Computed values

crystal	space group	system	method	remark	result	experimental value
ordered In0.5Ga0.5Sb	P3m1	-1% axial strain in the [11-20] direction	DFT-PBEsol	-	calculated band gap E_g 0.00 eV	unstrained In0.5Ga0.5Sb (alloy, F-43m): band gap = 0.34 eV
Sc3GaP4	Cm	-	DFT-PBEsol	-	mean Sc-site bond distance (CN = 4) 2.537 angstrom	-
Mg4SSeTe2	Pm	ordering with Pm symmetry, 62% of pairs unlike	PET-OMAD-S (machine-learned potential)	-	atomic volume 28.5 Å³/atom	-
Te	Pm-3m	-2% biaxial strain in the (001) plane	DFT-PBE	-	electronic density of states near the Fermi level (within about 0.2 eV) 0.557 states/eV per atom; avg. Fermi velocity v_F 15.45 10⁵ m/s; strain energy 10.45 meV/atom; avg. in-plane stress (+ = tension) -2.515 GPa	-
tetragonal lanthanum carbide	-	-	MACE-MPA-0 (machine-learned potential)	-	minimum optical phonon frequency ω_min at the Γ point (imaginary modes negative) 257.9 cm-1	-
AlB2 (aluminium diboride)	P6/mmm	-	DFT-r2SCAN	without LO-TO splitting	ω_max(Γ) 1005 cm-1	highest zone-centre phonon = 980 cm⁻¹ (hexagonal AlB2-type, Raman scattering)
Li2ZrTeO6	R3	-1.6% biaxial strain in the (0001) plane	LDA+SOC	doubtful	direction-averaged hole mass m_h (harmonic mean) 2.696 m_e	-
Ni2CoSi6	I4/mmm	-1% axial strain in the [100] direction	DFT-r2SCAN	-	calculated band gap E_g 0.00 eV	-
Au3K2	Immm	(001) in-plane biaxial strain of +2.4%	PET-MAD-S 1.6 (machine-learned potential)	-	atomic volume 28.1 Å³/atom	unstrained Au3K2 (Immm): volume = 27.04 Å³/atom (diffraction)
Sc3LiNa2S6	P2/m	at a pressure of 5 GPa	DFT-PBE	-	calculated band gap E_g 0.00 eV	-
cubic potassium chlorostannate	Fm-3m	+1% axial strain in the [111] direction	PBE0@PBE	-	calculated band gap E_g 4.55 eV	-
NiCoSi2	Pmn2_1	(100) in-plane biaxial strain of -1%	DFT (LDA)	-	calculated band gap E_g 0.00 eV	-
B4P2AsSb	Pmm2	+2% axial strain in the [001] direction	DFT-PBEsol	without LO-TO splitting	ω_max(Γ) 724 cm-1	-
Ba2PbNb3O9	P4/mmm	at 5 GPa	DFT-PBE	-	calculated band gap E_g 0.00 eV	-
Hg4Mg3S2Se5	R3m	-	PET-OMAD-S (machine-learned potential)	-	minimum optical phonon frequency ω_min at the Γ point (imaginary modes negative) 14.60 cm-1	-
Pt3SSe5	-	two-dimensional structure, in the Sn3SSe5 lattice	DFT-HSE06	-	calculated band gap E_g 1.76 eV	-